DFT results

## tetragonal In3Sc2Os in No. 123
GGA-PBEsol results
V/N: 21.5 Å³ per atom

## BaIr2As2 in I4/mmm
r²SCAN results
ab-plane electron-phonon resistivity at 300 K: 53.22 micro-ohm cm
c-axis electron-phonon resistivity at 300 K: 46.40 micro-ohm cm
EPC constant λ: 0.703
electronic mean free path ℓ at 300 K: 3.320 nm

## cubic Zn6TiO8 in No. 225, -0.75% uniaxial strain along [111]
WC results
V/N: 10.3 Å³ per atom

## monoclinic ZrO2 in P21/c
PET-MAD-S 1.6 (machine-learned potential) results
V/N: 11.8 Å³ per atom
expt.: volume = 11.88 Å³/atom (diffraction)